Computed values

Experiment gives Co (Fm-3m) a C12 of 160 GPa (298 K), a C44 of 92 GPa (298 K) and a Poisson's ratio of 0.337 (β (fcc), 298 K). Experiment gives Co (P63/mmc) a longitudinal speed of sound of 5.73 km/s (polycrystal). Experiment gives Co (cubic close-packed (fcc), nanocrystalline, Fm-3m) an ordered moment of 1.8 μB (film, 21.6 nm, for Co, 300 K, SQUID magnetometry). Experiment gives Co (hcp, P63/mmc) a transverse speed of sound of 3037 m/s (polycrystal). Within DFT-PBE, Co in #225 is found to have a C12 of 171.2 GPa, a C44 of 143.3 GPa, a maximum site-projected spin moment of 1.626 μ_B, an isotropic Poisson ratio (VRH) of 0.295, a longitudinal sound velocity v_l (polycrystalline) of 6.166 km s⁻¹ and a transverse sound velocity v_t of the polycrystalline aggregate of 3.325 km s⁻¹.
In experiments on Fe (Im-3m), the C12 is 141 GPa (α, single crystal), the C44 is 112 GPa (α, single crystal, 293 K, ultrasonic), the ordered moment is 2.2 μB (for Fe, neutron scattering), the Poisson's ratio is 0.289 (averaged from the elastic constants by Kröner's method, at room temperature, by resonant ultrasound spectroscopy, on a single crystal), the longitudinal speed of sound is 5.9 km/s (isotropic material) and the transverse speed of sound is 3.26 km/s. Within DFT-PBEsol, bcc Fe in #229 is found to have a C12 of 169.6 GPa, a C44 of 131.7 GPa, a maximum site-projected spin moment of 2.124 μ_B, an isotropic Poisson ratio (VRH) of 0.294, a longitudinal sound velocity v_l (polycrystalline) of 6.513 km s⁻¹ and a transverse sound velocity v_t of the polycrystalline aggregate of 3.518 km s⁻¹.
When Ni (Fm-3m) is measured, the C12 is 147.3 GPa (fcc), the C44 is 124.7 GPa (cubic, single crystal, 298 K) and the ordered moment is 0.62 μB (for Ni, neutron scattering). Within AM05, Ni in Fm-3m is found to have a C12 of 182.8 GPa, a C44 of 152.8 GPa and a maximum site-projected spin moment of 0.655 μ_B.